DFT results

At the GGA-PBE level, PbGe2S3 (P-3m1) shows an E_f of -0.30 eV per atom.
According to AM05, GeSe3Sn2 (P-3m1) has an E_f of -0.41 eV per atom.
According to PET-OMat-S+D3(BJ) (machine-learned potential), HgPbSe2 (P3m1) has an E_f of -0.15 eV per atom.
At the GGA-PBE level, NbO4Ta (P2_1/c) (remark: doubtful: it includes the strain energy of another functional's geometry) shows an E_f of -2.55 eV per atom.
At the LDA level, Sr3Co2S5Cl2 (I4/mmm) (remark: doubtful: it includes the strain energy of another functional's geometry) shows an E_f of -1.52 eV per atom.
According to PBE+U, AgF11NiTi2 (C2/m) has an E_f of -3.09 eV per atom.
At the GGA-PBEsol level, Cu2KLiTe2 (P-3m1) shows an E_f of -0.55 eV per atom.
At the PET-OMat-S (machine-learned potential) level, ScNbPSe2 (R3m) (remark: doubtful: it includes the strain energy of another functional's geometry) shows an E_f of -1.07 eV per atom.
According to RPBE, GaInN6Sc4 (Pm) (remark: doubtful: it includes the strain energy of another functional's geometry) has an E_f of -1.22 eV per atom.
According to SevenNet-l3i5 (machine-learned potential), WMoSe4 (P-6m2) (remark: doubtful: it includes the strain energy of another functional's geometry) has an E_f of -0.62 eV per atom.
According to GGA-PBE, CaAgAs (P-62m) has an E_f of -0.79 eV per atom.
At the PBE+D3(BJ) level, PtS4Sn (C2/m) shows an E_f of -0.50 eV per atom.
According to SCAN, alpha-cesium lead triiodide (Pm-3m) (remark: doubtful: it includes the strain energy of another functional's geometry) has an E_f of -1.26 eV per atom. When CsPbI3 (Pnma) is measured, the formation enthalpy is -1.117 eV/atom (solution calorimetry in DMSO).
At the PET-OMat-S (machine-learned potential) level, RuSi (ruthenium monosilicide) (P6_3/mmc) (B4-type starting model) shows an E_f of -0.02 eV per atom. As measured, RuSi (phase not stated) has a formation enthalpy of -67 kJ/mol (298 K).
At the LDA level, a 2D sheet of MgO (magnesia) shows an E_f of -2.60 eV per atom.
According to MACE-MPA-0 (machine-learned potential), SrO (strontia) (P6_3/mmc) (B4-type starting model) has an E_f of -2.81 eV per atom. When SrO (NaCl type, Fm-3m) is measured, the formation enthalpy is -592 kJ/mol (298 K).
At the GGA-PBE level, Ge11Si4Sn (Pm) (remark: doubtful: it includes the strain energy of another functional's geometry) shows an E_f of 0.05 eV per atom.
According to PET-MAD-S 1.6 (machine-learned potential), C2ScTa (P6_3/mmc) has an E_f of -0.71 eV per atom.
At the GGA-PBE level, Hf3N8Ti5 (P-4m2) shows an E_f of -1.73 eV per atom.
At the MACE-MPA-0 (machine-learned potential) level, HgTe6Zn5 (P3m1) shows an E_f of -0.44 eV per atom.
At the MACE-MPA-0 (machine-learned potential) level, GdScSi4 (I-4m2) shows an E_f of -0.47 eV per atom.
According to r²SCAN, Heusler Co2FeGe (Fm-3m) has an E_f of -0.23 eV per atom. When Co2FeGe (Fm-3m) is measured, the formation enthalpy is -46.39 kJ/mol (powder, 298 K, high-temperature direct synthesis calorimetry).
At the PET-OMAD-S+D3(BJ) (machine-learned potential) level, AlAsInSb (Ima2) (Cm configuration) shows an E_f of -0.09 eV per atom.
At the GGA-PBEsol level, a 2D sheet of ReS2Se2W shows an E_f of -0.47 eV per atom.
At the GGA-PBEsol level, CO4Si (P6_3) shows an E_f of -1.87 eV per atom.
At the PET-OMat-S (machine-learned potential) level, cubic gallium(III) arsenide shows an E_f of -0.33 eV per atom. In the lab, GaAs (F-43m) shows a formation enthalpy of -17 kcal/mol (298 K).
According to GGA-PBE, CNa6O (P-6m2) has an E_f of 0.16 eV per atom.
At the r²SCAN level, CdO6Sc2Sn (P-6m2) shows an E_f of -2.46 eV per atom.
According to GGA-PBE, AlHfN3Ti3 (P-3m1) (remark: doubtful: it includes the strain energy of another functional's geometry) has an E_f of -1.56 eV per atom.
At the RPBE level, GeSb2Se4 (I-4m2) (remark: doubtful: it includes the strain energy of another functional's geometry) shows an E_f of -0.09 eV per atom.
At the LAK level, Ge2O6SnZr (Amm2) (remark: doubtful: it includes the strain energy of another functional's geometry) shows an E_f of -1.93 eV per atom.
At the GGA-PBEsol level, Li5NbO5 (C2/m) shows an E_f of -2.34 eV per atom.